aluminum gallium selenide Al3GaSe6 (space group Cm) by r²SCAN → density ρ 3.713 g cm⁻³, avg. NN distance rNN 2.374 angstrom, a 13.16 angstrom, lattice parameter b 7.091 angstrom, cell length c 7.110 angstrom, angle between the a and c axes of the conventional cell 122.7 °
Hf2TaAl (space group P4/mmm) by GGA-PBEsol → elastic stiffness c13 122.3 GPa, elastic stiffness c33 156.7 GPa, elastic stiffness c44 103.8 GPa, isotropically averaged Drude plasma energy 4.231 eV, basal-plane Drude plasma energy ħω_p 3.944 eV, Drude plasma energy ħω_p along the c axis 4.753 eV
Mg2GaPN4 (space group Pmn21) by PBEsol+D3(BJ) (remark: doubtful: it includes the strain energy of another functional's geometry) → ΔEf -1.0 eV/atom
Pb3S2Se (space group C2/c) by r²SCAN → shortest center-to-vertex distance in the S coordination polyhedron 2.956 angstrom, longest S bond length in the first coordination shell 3.045 angstrom
In2Al2P3As (space group P-4m2), ε_[110] = -1.5%, uniaxial by GFN1-xTB (tight binding) → strain energy per atom 0.860 meV atom⁻¹, σ (uniaxial, tension positive) -0.761 GPa
spinel CdIn2O4 by GGA-PBEsol → softest optical mode frequency at q = 0 (negative if unstable) 82.32 1/cm
La6Zn4AlIn (space group I4/mmm) by HSE → DOS within ~0.4 eV of EF 0.768 states/eV per atom
Au4SnSiBi4 (space group Pm), +1.5% biaxial (001) strain at constant perpendicular cell length by OFR2 → DOS within ~0.2 eV of EF 0.469 states/eV per atom
CSi3Ge4 (space group P3m1) by HSE → computed E_gap 0.0 eV
intermetallic HgYAuGa (space group F-43m) by GGA-PBEsol → ΔEf -0.5 eV/atom
zirconium oxide Zr4O (space group Pm-3m) by r²SCAN → a 4.552 angstrom, density ρ 6.707 g cm⁻³, avg. NN distance rNN 2.464 angstrom
Al5AsSb4 (space group I-4), under an applied pressure of 1 GPa by evGW0@PBEsol → computed minimum vertical band gap 2.111 eV
sodium nickel chloride NaNiCl3 (space group R-3) by r²SCAN (remark: doubtful) → effective mass of electrons 5.03 mₑ
scandium indium nitride Sc2InN3 (space group I4/mmm) by GGA-PBEsol (remark: without LO-TO splitting) → highest Γ-point phonon frequency 573 1/cm
β-InSe (space group P63/mmc), +1% uniaxial strain along [11-20] by r2SCAN+D3(BJ) (remark: without LO-TO splitting) → highest Γ-point phonon frequency 227 1/cm; vs expt.: unstrained InSe (P63/mmc): highest zone-centre phonon = 227 cm⁻¹ (micro-Raman at room temperature)
Au2Al2SSe3 (space group C2) by rev-vdW-DF2 → average volume per atom 23 Å³/atom